DFT results

Calculations on C₄H₉NO₂Se (space group P1̄) (at 1.5 GPa) with rVV10 (remark: doubtful: the cell isn't fully relaxed) yield a harmonic average of the effective mass of holes over crystal directions of 2.149 mₑ.
Calculations on TlC4O2F2 (space group P-1) (+0.75% uniaxial strain along [010]) with GGA-PBEsol yield a volume of 13.8 Å³/atom. Measurements on unstrained TlC4O2F2 (P-1) find a volume of 13.59 Å³/atom (293 K, diffraction).
Calculations on Y₄CNS₂ (space group P2/m) with r²SCAN yield a lattice parameter along the a axis of 6.353 Å, a b-axis lattice constant of 3.672 Å, a length of lattice vector c of 6.629 Å, a mass per unit volume of 5.051 g/cm³, a mean nearest-neighbour distance of 2.568 Å and a β angle of the conventional unit cell of 108.7 deg.
With CHGNet 0.3.0 (machine-learned potential), we obtain for Ge₃SeTe₂ (space group Pmmn) a volume of 26.1 Å³/atom.
With r²SCAN, we obtain for GeSi7 (space group P-4m2) a Hill shear modulus of 67.82 GPa, a VRH-averaged elastic modulus E of 164.0 GPa, a single-crystal elastic constant C11 of 192.9 GPa, a single-crystal elastic constant C12 of 30.58 GPa and a single-crystal elastic constant C13 of 59.23 GPa.
Calculations on C₂₃H₆F₁₀O₂S₂ (space group P1̄) (at 2 GPa) with HISS yield a calculated bandgap of 1.82 eV.
Calculations on FeSi₅ (space group I4/mcm) ((001) biaxial strain, ε∥ = -3%, ε⊥ = 0) with GGA-PBEsol yield a mean density of states in a window of roughly ±0.4 eV centred on EF of 0.471 states/eV per atom, an energy relative to the unstrained structure of 28.09 meV atom⁻¹ and an average in-plane stress (tensile positive) of -12.57 GPa.
With MACE-MPA-0 (machine-learned potential), we obtain for TiMg₂S₄ (space group P3̄m1) a Hill shear modulus of 19.55 GPa, a VRH-averaged elastic modulus E of 51.51 GPa, a single-crystal elastic constant C11 of 67.33 GPa, a single-crystal elastic constant C12 of 33.62 GPa, a single-crystal elastic constant C13 of 31.49 GPa and a single-crystal elastic constant C33 of 102.1 GPa.
With MACE-MPA-0 (machine-learned potential), we obtain for CuAl2-type dimolybdenum boride (under biaxial strain of +1.5% in the (100) plane) a volume of 12.2 Å³/atom. When unstrained Mo2B (I4/mcm) is measured, the volume is 12.15 Å³/atom (diffraction).
Calculations on HfAg₂Se₃ (space group C2/m) (at 3 GPa) with PET-OMat-S (machine-learned potential) yield a volume of 22.6 Å³/atom.
Calculations on ordered SrMg₀.₂₅Zn₀.₇₅ (space group I4₁/amd) with PET-OMAD-S (machine-learned potential) yield a volume of 29.5 Å³/atom.
Calculations on AgRuF₆ (space group P3̄1c) (at 10 GPa) with HSE (remark: doubtful) yield a harmonic average of the effective mass of holes over crystal directions of 2.445 mₑ.
With SOGGA, we obtain for AgCuNi₅Ir (space group Immm) (remark: doubtful: it includes the strain energy of another functional's geometry) an enthalpy of formation of 0.15 eV atom⁻¹.
With r²SCAN, we obtain for AlTi₅ZrSb₂ (space group Amm2) an enthalpy of formation of -0.45 eV atom⁻¹.
With r²SCAN+D3(BJ), we obtain for AlPSiS (space group P3m1) an average electron effective mass of 0.52 mₑ.
Calculations on WSnS₃Se (space group C2/m) with DFT-LDA yield a mean density of states in a window of roughly ±0.4 eV centred on EF of 0.456 states/eV per atom.